Simulation summary

When CuCr2O4 (Fddd) is measured, the ordered moment is 2.61 μB (for Cr, 2 K, neutron powder diffraction). When CuCr2O4 (tetragonal spinel (c/a < 1), I41/amd) is measured, the saturation moment per atom is 0.071 μB (approximate). We ran PBE+U on CuCr2O4 (P21/c) and found that its maximum on-site magnetic moment is 2.46 Bohr magnetons, its net magnetization is 0.82 T and its energy change from FM to the most stable non-FM ordering is 37 meV per magnetic atom.
When SrFe2O4 (Cmcm) is calculated with r2SCAN+U, the maximum on-site magnetic moment is 3.89 Bohr magnetons, the net magnetization is 0.00 T and the energy change from FM to the most stable non-FM ordering is -94 meV per magnetic atom.